Calculated properties

compound	space group	case	experimental value	functional	remark	result
ZrTiMoN₃	Imm2	-	-	AM05	-	electronic DOS in a window of about ±0.2 eV centered on the Fermi energy 0.433 states/eV per atom
Pb₄SSeTe₂	R3̄m	-	-	LDA	-	computed minimum direct energy gap 0.291 eV
Ga₃NSbAs	Cc	-	-	vdW-DF3-opt1	doubtful: it includes the strain energy of another functional's geometry	formation energy -0.15 eV atom⁻¹
HfPtS4	P-3m1	-2% biaxial strain in the (0001) plane	-	optB88-vdW	-	strain energy 10.31 meV atom⁻¹; half-trace of the in-plane stress tensor (compression negative) -4.046 GPa
Zr₂Rh₂AsP	P4̄m2	-	-	r2SCANh	doubtful: it includes the strain energy of another functional's geometry	ΔE_mix vs. F4̄3m ZrRhAs and F4̄3m ZrRhP 4.491 meV atom⁻¹
Sr₆Pb₂SO	Fm3̄m	-	-	PBEsol	-	compression modulus 39 GPa
MnLi₅	Cmmm	cell parameters taken from MnPt₅	-	HSEsol	-	computed band gap 0.00 eV
Cs₂KRbAu₄Se₄	Imm2	uniaxial strain ε = -2% along [100]	-	r²SCAN	-	strain energy 1.734 meV atom⁻¹; uniaxial stress σ (positive in tension) -0.832 GPa
beta-silicon nitride	-	uniaxial strain ε = -0.75% along [112̄0]	unstrained Si3N4 (P63/m): volume = 10.40 Å³/atom (295 K, diffraction)	GFN1-xTB (tight binding)	-	volume 11.3 Å3/atom
MgTi₂O₄	Fd3̄m	+1% equibiaxial strain in (110)	-	GFN1-xTB (tight binding)	-	volume 9.3 Å3/atom
molybdenum diboride (MoB₂)	Pmmn	-	MoB2 (phase not stated): Debye temperature = 534 K (calorimetric, low-temperature heat capacity)	PBEsol	-	longitudinal wave velocity of the polycrystalline aggregate 9.239 km s⁻¹; transverse acoustic velocity v_T in polycrystalline form 5.626 km s⁻¹; Debye characteristic temperature from elastic data 877.5 K
SnSi₄	C2/m	-	-	PBEsol	-	compression modulus 79 GPa
Cu₂CdSiS₄	Pmn2₁	at 5 GPa	-	r²SCAN	-	lowest Γ-point phonon frequency excluding acoustic modes (imaginary reported as negative) 45.43 cm^-1; average ε_∞ 6.796; n_avg (long-wavelength limit, mean over directions) 2.607
CsLaIn2I6	R3	+1.6% biaxial strain in the (0001) plane	-	r2SCAN+D3(BJ)	-	computed minimum direct energy gap 2.554 eV
TaPd₂Al	P4/mmm	+2% equibiaxial strain in (001), other strain components zero	-	LDA	-	electronic DOS in a window of about ±0.2 eV centered on the Fermi energy 0.623 states/eV per atom; mean Fermi velocity ⟨v_F⟩ 5.265 10⁵ m/s; strain energy 15.52 meV atom⁻¹; half-trace of the in-plane stress tensor (compression negative) 8.137 GPa
CsBrI₂	R3̄m	-	-	TPSS	-	electron effective mass m* 1.01 m_0
HgSnBiSb	I2₁2₁2₁	-	-	AM05	-	formation energy 0.06 eV atom⁻¹
In₃AlS₆	Cm	-	-	HSE06+D3(BJ)	-	computed band gap 1.46 eV
Se₄O₉	R3̄	-1% equibiaxial strain in (0001)	-	LDA	-	volume 11.8 Å3/atom
Cu₂Bi₂O₂SSe	P4mm	-	-	MACE-MPA-0+D3(BJ) (machine-learned potential)	without LO-TO splitting	highest-frequency Γ mode without LO–TO splitting 416 cm^-1
In₄AsP₃	Pm3̄m	uniaxial strain ε = +1% along [110]	-	PET-OMat-S (machine-learned potential)	-	lowest Γ-point phonon frequency excluding acoustic modes (imaginary reported as negative) 26.73 cm^-1
Cu2PdSn	P4/mmm	-	-	PBEsol	-	longitudinal wave velocity of the polycrystalline aggregate 4.548 km s⁻¹; transverse acoustic velocity v_T in polycrystalline form 2.117 km s⁻¹; Debye characteristic temperature from elastic data 291.2 K
ZrSn3O8	Pmmm	-	-	HSE06	-	computed minimum direct energy gap 3.325 eV
Hf4Ni4AlGaSb2	I-4	-	-	HSE06	-	maximum phonon frequency at Γ (simulation cell) 328.0 cm^-1; ΔE_mix vs. I4̄2d Hf₂Ni₂AlSb and I4̄2d Hf₂Ni₂GaSb 0.198 meV atom⁻¹
K₂LuInO₄	P2/m	-	-	PBEsol	-	static relative permittivity 12.9
BaSrIn2O6	Fm-3m	-	-	MACE-MPA-0 (machine-learned potential)	doubtful: the cell and its end members may not have kept one structure	ΔE_mix vs. Pm3̄m BaInO₃ and Pm3̄m SrInO₃ 2.999 meV atom⁻¹
Mg3Zn3S2Se4	Cm	+2% uniaxial strain along [010]	-	HSE06	-	volume 23.7 Å3/atom
Ga₄NP₂As	Pmm2	cell parameters taken from Ga₄NP₂Sb	-	HSE06	without LO-TO splitting	highest-frequency Γ mode without LO–TO splitting 451 cm^-1
BeHg₃Se₂Te₂	Cmm2	-	-	HSE06	-	electron effective mass m* 0.07 m_0
Ta₂NbMo₅	C2/m	-	-	MACE-MPA-0 (machine-learned potential)	-	compression modulus 278 GPa
Cd3Sn	Pm-3m	-	-	LDA	-	formation energy 0.06 eV atom⁻¹
BaZnOSe	P6₃mc	cell parameters taken from BaZnOS	-	GW (G0W0 from HSE06)	-	computed minimum direct energy gap 4.073 eV